Computed values

crystal, symmetry, case, method, result, expt.
CsRbAu2, P4/mmm, -, PBEsol+D3(BJ), calculated band gap 0.6 eV, -
trigonal Bi1 Br9 Cs3 Sb1, P3m1, -, DFT-PBEsol, volume 37 Å³/atom, -
monoclinic indium germanate, -, -1% uniaxial strain along [001], DFT-PBEsol, "energy relative to the unstrained cell 0.599 meV/atom; uniaxial stress, positive in tension -1.307 GPa", -
tetragonal Cu1 Lu2 Na1 O4, I-4m2, -, AM05, volume 13 Å³/atom, -
orthorhombic O5 Ti1 W1, Pmn2_1, -, DFT-PBE, volume 14 Å³/atom, -
trigonal S6 Sn2 V1, P-3m1, -, DFT (LDA), density of states within about 0.2 eV of the Fermi level 0.296 states/eV per atom; spin polarisation near the Fermi level 81.63 %; largest spin moment on one atom 1.064 μB, -
monoclinic Ge1 Si3, C2/m, -, DFT-PBEsol, calculated smallest direct gap 0.764 eV, -
FeMnPdNi, Pmmm, -, DFT-PBE, density of states within about 0.2 eV of the Fermi level 1.036 states/eV per atom; mean Fermi velocity 3.000 10⁵ m/s; spin polarisation near the Fermi level -57.85 %; largest spin moment on one atom 3.486 μB, -
TaVO5, I4mm, -, DFT-PBE, volume 17 Å³/atom, TaVO5 (Pnma): volume 16.19 Å³/atom (diffraction)
hexagonal Co3 Ge2 Nb3 Si1, P-62m, -2% biaxial strain in the (10-10) plane, DFT (LDA), density of states within about 0.2 eV of the Fermi level 0.902 states/eV per atom; largest spin moment on one atom 0.000 μB, -
trigonal Fe1 Mn1 Ni9 Pt1, P3m1, -1.6% biaxial strain in the (0001) plane, MACE-MPA-0 (machine-learned potential), "energy relative to the unstrained cell 8.526 meV/atom; mean in-plane stress, positive in tension -7.648 GPa", -
orthorhombic Cu1 Hf2 Ni1, Amm2, -0.8% biaxial strain in the (010) plane, DFT-PBEsol, density of states within about 0.2 eV of the Fermi level 0.973 states/eV per atom; mean Fermi velocity 2.278 10⁵ m/s; energy relative to the unstrained cell 1.556 meV/atom, -